DFT results

crystal, space group, theory, result, experiment
K₂VO₂(AsO₄), "P1, No. 1", r2SCAN+rVV10, computed minimum vertical gap between the valence and conduction bands 3.08 eV, -
Ca2YGe2Si2, P-4m2, r²SCAN, magnetic moment 0.07 μB per atom, -
FeAsO4, Cmcm, r2SCANh, computed energy gap 2.88 eV, -
AcNiSn2, Cmcm, r²SCAN, modulus of rigidity 39.6 GPa; Young's modulus E 101 GPa, -
Be₄In₅Ir₃S₁₆, "P1̄, No. 2", r2SCANh, computed minimum vertical gap between the valence and conduction bands 2.25 eV; theoretical density 5.36 g/cm^3, -
BeBCN₃, "P2₁/m, No. 11", AFQMC on cohesion (against r2SCAN), AFQMC correction to E_coh -0.08 eV per atom, -
RbTiBr₃, "P6₃/mmc, No. 194", r2SCAN+rVV10, computed minimum vertical gap between the valence and conduction bands 0.84 eV, -
AlTeI, "P2₁/m, No. 11", r2SCAN+rVV10, magnetic moment 0.00 μB per atom, -
α-LiAlO₂, -, HSE, computed energy gap 8.47 eV, -
LiCo₃O₅, "Cmcm, No. 63", r2SCAN+U, E_form -1.26 eV per atom, -
LiCdBO₃, "P6̄, No. 174", GGA-PBE, magnetic moment 0.00 μB per atom, -
SrHfSiO₅, "C2/c, No. 15", DD-r2SCANH with spin-orbit coupling, computed energy gap 8.07 eV, -
Na2SrHgP2, Pmc21, r2SCAN+rVV10, bulk modulus B0 44 GPa, -
Cu₂AlBS₄, "Pc, No. 7", r²SCAN, magnetic moment 0.00 μB per atom, -
Sb₂Te₂S, "Pm, No. 6", r2SCAN+rVV10, cell volume per atom 31.6 Å3/atom, -
Na3MoCl6, P-31c, r2SCAN+rVV10, magnetic moment 0.00 μB per atom, -
Cs₂ZnF₄, "I4/mmm, No. 139", r²SCAN, cell volume per atom 18.9 Å3/atom, -
CaTh₂S₄, "I4̄2d, No. 122", r²SCAN, E_form -2.15 eV per atom, -
CaMo3N6, P63/mcm, r2SCAN+rVV10, cell volume per atom 13.0 Å3/atom, -
Tl₂ZnBr₄, "P2₁/m, No. 11", HSE, computed energy gap 4.15 eV, -
Pb₂(BO₃)Br, "P321, No. 150", HSE, computed minimum vertical gap between the valence and conduction bands 4.38 eV, band gap = 3.33 eV (UV absorption edge)
IrGe₂, "Fm3̄m, No. 225", r²SCAN, cell volume per atom 17.3 Å3/atom, -
MgCr2O4, Fd-3m, r²SCAN, modulus of rigidity 74.6 GPa; Young's modulus E 198 GPa, -
BaPdB₂O₅, "C2, No. 5", r²SCAN, theoretical density 4.60 g/cm^3; formation energy with respect to competing phases 85 meV/atom; energy of cohesion 5.93 eV per atom, -